Simulation summary

Formula & Space group & Case & Method & Result & experiment \\
\hline
trigonal BaCu$_{2}$GeS$_{4}$ & P3$_{1}$21, No. 152 & (10$\bar{1}$2) surface & r2SCAN meta-GGA & surface energy 0.54 J/m² & - \\
cubic BaO$_{3}$Sn & - & - & r2SCAN+rVV10 & density-of-states mass of the electrons 0.20 mₑ; density-of-states mass of the holes 6.36 mₑ; electrons' least distance to the next band, among the states near their edge 3.79 eV; electron mass in the lightest direction 0.20 mₑ; electron mass in the heaviest direction 0.20 mₑ; distance from the electrons' edge to the other spin's 0.00 eV & BaO3Sn (cubic perovskite, Pm-3m): electron mass 0.19 m_e (film, 1.6e+19 carriers per cm³, n-type doped) \\
tetragonal CuInSe$_{4}$Zn$_{2}$ & I$\bar{4}$2m, No. 121 & - & r2SCAN meta-GGA & electronic permittivity by r2SCAN 8.04 & - \\
Cs4K2CuSi2O8 & P42/mnm & - & r2SCAN meta-GGA & density 4.26 g/cm³; energy above competing phases -8 meV/atom; cohesive energy 4.54 eV/atom & - \\
beta-Sr2SiO4 & P21/c & - & G₀W₀@r2SCAN (with r2SCAN's spin-orbit coupling added) & calculated least direct gap by G0W0 with spin-orbit coupling 7.63 eV; calculated excess of the least direct gap over the band gap by G0W0 with spin-orbit coupling 0.03 eV & - \\
tetragonal CaCu$_{2}$Ge$_{2}$ & I4/mmm, No. 139 & (102) surface & r2SCAN meta-GGA & surface energy 1.03 J/m² & - \\
rhombohedral HfMgO$_{12}$S$_{3}$ & R3c, No. 161 & - & a hybrid's calculation of manganese's light (HSE06 ΔSCF on r2SCAN+U's structure, scaled to measurement) & energy of Mn²⁺'s emission 2.174 eV & - \\
trigonal Al$_{2}$Ge$_{2}$O$_{8}$Sr & P$\bar{3}$, No. 147 & - & HSE06 hybrid DFT & volume 14.7 Å³ per atom & - \\
La3AlO6 & Cmc21 & - & HSE06 hybrid DFT & calculated least direct gap 5.86 eV & - \\
tetragonal Ni$_{2}$PrSi$_{2}$ & I4/mmm, No. 139 & (103) surface, no spin & r2SCAN meta-GGA & work function 3.83 eV & - \\
Hf4N5 & I4/m & dilute As solute & r2SCAN meta-GGA & heat of solution of As on N's site 2.01 eV; heat of solution of As on N's site at saturation 2.09 eV; change of volume by one atom of As on N's site 13.4 Å³ & - \\
BaPt & P63/mmc & neutral Pt vacancy, Pt-rich & r2SCAN meta-GGA & formation energy 2.00 eV & - \\
RhPt2 & Immm & - & r2SCAN meta-GGA & largest atomic moment 1.15 μB; magnetisation 0.53 T; size of the spin polarisation at Fermi level 2 %; lead of parallel spins over the best other order 38 meV per magnetic atom & - \\
molybdenite (MoS$_{2}$) & P6$_{3}$/mmc, No. 194 & - & derived from HSE06, and from the study of doping limits (r2SCAN+rVV10, against HSE06's band edges) & span between the two doping limits 4.21 eV & - \\
tetragonal CSc$_{16}$Zr$_{48}$ & I4/mmm, No. 139 & no spin & r2SCAN meta-GGA & density 5.63 g/cm³; cohesive energy 5.28 eV/atom; states at Fermi level 1.446 per eV per atom & - \\
HfDyF7 & P21 & - & r2SCAN meta-GGA & formation energy -4.28 eV per atom & - \\